{"compound": "MoW2HfN4", "space_group": "P-3m1", "system": "+2.4% (11-20) biaxial strain", "method": "PET-MAD-S 1.6 (machine-learned potential)", "energy relative to the unstrained cell [meV/atom]": 21.74, "mean in-plane stress, positive in tension [GPa]": 14.08}
{"compound": "Hg3PtSe3Te", "space_group": "P4/mmm", "method": "RPBE", "volume [Å³ per atom]": 25.1}
{"compound": "WPtSi", "space_group": "P-62m", "system": "3 GPa", "method": "PBEsol", "lattice constant a [Å]": 6.744, "lattice constant c [Å]": 3.295, "density [g/cm³]": 15.62, "mean distance to the nearest neighbour [Å]": 2.524, "mean distance from the W site to its 4 nearest neighbours [Å]": 2.471}
{"compound": "HgCdSe2", "space_group": "P3m1", "system": "-0.5% (0001) biaxial strain", "method": "r2SCAN", "energy relative to the unstrained cell [meV/atom]": 0.458, "mean in-plane stress, positive in tension [GPa]": -0.413}
{"compound": "Mo3WTa2C6", "space_group": "Cm", "method": "PET-OMat-S (machine-learned potential)", "remark": "without LO-TO splitting", "highest zone-center phonon frequency [cm⁻¹]": 679}
{"compound": "BiZnPd2", "space_group": "Fm-3m", "system": "lattice parameters set to Pd2AgBi values", "method": "PBE", "remark": "without LO-TO splitting", "highest zone-center phonon frequency [cm⁻¹]": 120}
{"compound": "SbSe3", "space_group": "P4/mmm", "method": "PBE+D3(BJ)", "lowest optical phonon at the zone centre (negative if imaginary) [cm⁻¹]": 39.47}
{"compound": "NbTaScLaO8", "space_group": "P2", "method": "HSE06", "calculated band gap [eV]": 5.09}
{"compound": "AgTiGe", "space_group": "I4/mmm", "system": "lattice parameters set to HfAgGe values", "method": "PBEsol", "mean distance to the nearest neighbour [Å]": 2.637, "mean distance from the Ti site to its 5 nearest neighbours [Å]": 2.716}
{"compound": "GaInSb2", "space_group": "P3m1", "system": "-2% (10-10) biaxial strain", "method": "LDA", "energy relative to the unstrained cell [meV/atom]": 8.025, "mean in-plane stress, positive in tension [GPa]": -2.111}
{"compound": "TiZrO4", "space_group": "I-4m2", "system": "+1% [110] uniaxial strain, lateral dimensions fixed", "method": "rigid-ion Morse (force field)", "lowest optical phonon at the zone centre (negative if imaginary) [cm⁻¹]": 202.2}
{"compound": "trigonal Te", "space_group": "P3121", "system": "+3% uniaxial strain along [1-100], other dimensions held", "method": "SevenNet-l3i5+D3(BJ) (machine-learned potential)", "lowest optical phonon at the zone centre (negative if imaginary) [cm⁻¹]": 57.55}
{"compound": "Zn2CdMg2O5", "space_group": "R3m", "system": "+3% [0001] uniaxial strain", "method": "r2SCAN", "calculated smallest direct gap [eV]": 0.952}
{"compound": "InPdLi2", "space_group": "F-43m", "method": "PBE", "remark": "without LO-TO splitting", "highest zone-center phonon frequency [cm⁻¹]": 362}
{"compound": "GeSi3", "space_group": "R3m", "system": "+2% (0001) biaxial strain", "method": "PBE", "remark": "without LO-TO splitting", "highest zone-center phonon frequency [cm⁻¹]": 466, "experimental value": "Si0.75Ge0.25 (diamond-type random alloy, Fd-3m): highest zone-centre phonon 502 cm⁻¹ (film, 300 K, Raman scattering)"}
{"compound": "Sn3Si5", "space_group": "P3m1", "method": "PET-OMAD-S (machine-learned potential)", "elastic constant C44 [GPa]": 24.89, "Poisson's ratio (Hill average)": 0.307, "Vickers hardness (empirical estimate) [GPa]": 4.206, "longitudinal speed of sound in a polycrystal [km/s]": 4.904, "transverse speed of sound in a polycrystal [km/s]": 2.588, "elastic Debye temperature [K]": 295.5}
{"compound": "mullite-type Al4Bi2O9", "system": "+2% (001) biaxial strain", "method": "PBEsol", "lattice constant a [Å]": 7.846, "lattice constant b [Å]": 8.314, "lattice constant c [Å]": 5.656, "density [g/cm³]": 6.030, "mean distance to the nearest neighbour [Å]": 1.864, "shortest distance from Al to its first shell of neighbours [Å]": 1.755, "experimental value": "Al4Bi2O9 (Pbam): a = 7.72, b = 8.108, c = 5.703 Å (rotating-crystal X-ray diffraction, on the paper's own axes); unstrained Al4Bi2O9 (Pbam): density 6.12 g/cm³"}
{"compound": "NiCo2Li3O6", "space_group": "C2/m", "system": "-1.6% (001) biaxial strain", "method": "PBEsol", "remark": "doubtful", "density of states within about 0.4 eV of the Fermi level [states/eV per atom]": 0.427}
{"compound": "CuNaH2O2", "space_group": "C2", "method": "PBEsol", "formation energy [eV per atom]": -0.99}
{"compound": "SnCdO2", "space_group": "P2_1/m", "method": "PBE+D3(BJ)", "calculated smallest direct gap [eV]": 0.982}
{"compound": "MoNaK2F6", "space_group": "Fm-3m", "method": "WC", "largest spin moment on one atom [μB]": 1.662}
{"compound": "BiAu2Ag", "space_group": "F-43m", "system": "lattice parameters set to AgAu2Sn values", "method": "WC", "density of states within about 0.2 eV of the Fermi level [states/eV per atom]": 0.391, "mean Fermi velocity [10⁵ m/s]": 9.991}
{"compound": "NiPtCoAl", "space_group": "Pmmm", "method": "PBEsol", "net magnetic moment [μB per atom]": 0.45}
{"compound": "ZnPb2N2", "space_group": "I4/mmm", "method": "PBEsol", "volume [Å³ per atom]": 17.9}